DFT results

monoclinic Ge3Se2Te (space group C2/m)
functional: r2SCAN+rVV10
volume per atom: 25.5 Å3/atom

cubic Bi3In5Se12 (space group Ia-3d)
functional: HSE06+D3
volume per atom: 26.9 Å3/atom

tetragonal Mo2Nb3 (space group I4/mmm)
functional: r2SCAN+rVV10
volume per atom: 16.8 Å3/atom

monoclinic BaMn2O11Ru4 (space group C2/c)
functional: r2SCAN
volume per atom: 11.3 Å3/atom

tetragonal AgHg2InTe4 (space group I-42m)
functional: r2SCAN+rVV10
volume per atom: 34.1 Å3/atom

cubic NTh4 (space group Pm-3m)
functional: r2SCAN
volume per atom: 26.3 Å3/atom

Zn4Ta2O9 (space group P-3c1)
functional: HSE06
volume per atom: 11.0 Å3/atom

orthorhombic Ag3In2Rb (space group Cmcm)
functional: r2SCAN
volume per atom: 26.4 Å3/atom

cubic CoNiV6 (space group Pm-3)
functional: r2SCAN
volume per atom: 12.4 Å3/atom

orthorhombic NiSi2Sm3 (space group Pnma)
functional: r2SCAN
volume per atom: 23.2 Å3/atom

Nb4InC2As (space group P-6m2)
functional: r2SCAN
volume per atom: 15.1 Å3/atom

tetragonal BiIn2Sb (space group I-42d)
functional: rev-vdW-DF2
volume per atom: 37.4 Å3/atom

Li8As2Te (space group Immm)
functional: r2SCAN
volume per atom: 16.5 Å3/atom

orthorhombic GePtSe (space group Pca2_1)
functional: r2SCAN+rVV10
volume per atom: 18.4 Å3/atom
measured: volume = 18.24 Å³/atom (diffraction)

zinc-blende CdTe (space group F-43m)
functional: r2SCAN
volume per atom: 35.3 Å3/atom
measured: volume = 34.01 Å³/atom (diffraction)

tetragonal BCoTb (space group P4/nmm)
functional: r2SCAN
volume per atom: 15.8 Å3/atom